With r²SCAN+rVV10, we obtain for Hf2TaMoS8 in P3m1 a density of electronic states g(E) within roughly 0.4 eV on either side of the Fermi level of 0.325 states/eV per atom, an isotropic shear modulus μ (Hill approximation) of 31.38 GPa, a Hill-averaged Young's modulus of 75.87 GPa, an elastic stiffness coefficient c11 of 160.8 GPa, an elastic stiffness coefficient c12 of 32.30 GPa and an elastic stiffness coefficient c13 of 10.40 GPa.
Calculations on TaTiC in R3m with WC yield a density of electronic states g(E) within roughly 0.4 eV on either side of the Fermi level of 0.674 states/eV per atom.
Calculations on La3Ni2O7 in I4/mmm with DFT-r2SCAN yield a density of electronic states g(E) within roughly 0.4 eV on either side of the Fermi level of 0.098 states/eV per atom, a spin polarisation in the vicinity of the Fermi level of 97.70 % and a maximum local spin moment of 1.342 μB. Experimentally, La3Ni2O7 (Cmcm) has an ordered moment of 0.66 μB (powder, for Ni, 4 K, muon spin rotation).
Calculations on La2Cu2O5 (lanthanum copper oxide) in Pbam ((100) in-plane biaxial strain of +1.6%, no out-of-plane cell relaxation) with DFT-PBEsol yield a density of electronic states g(E) within roughly 0.4 eV on either side of the Fermi level of 0.247 states/eV per atom, a total energy per atom referenced to zero strain of 5.553 meV per atom and a mean in-plane stress σ∥ (positive = tensile) of 4.429 GPa.
Calculations on Hf2S5Se3Ta2 in P3m1 (at 6 GPa) with r²SCAN+D3(BJ) yield a density of electronic states g(E) within roughly 0.4 eV on either side of the Fermi level of 0.316 states/eV per atom.
With MGGAC, we obtain for Cu5Co7 in P3m1 (on the lattice of Ru5Co7) a density of electronic states g(E) within roughly 0.4 eV on either side of the Fermi level of 0.673 states/eV per atom, a spin polarisation in the vicinity of the Fermi level of -57.03 % and a maximum local spin moment of 2.042 μB.
Calculations on As2La8S3Sb2Se in C2/m with DFT-PBEsol yield a density of electronic states g(E) within roughly 0.4 eV on either side of the Fermi level of 0.428 states/eV per atom.
With DFT (LDA), we obtain for MnSnGe (manganese tin germanide) in I4mm (parallel spins) a density of electronic states g(E) within roughly 0.4 eV on either side of the Fermi level of 0.734 states/eV per atom, a spin polarisation in the vicinity of the Fermi level of 22.47 % and a maximum local spin moment of 1.202 μB.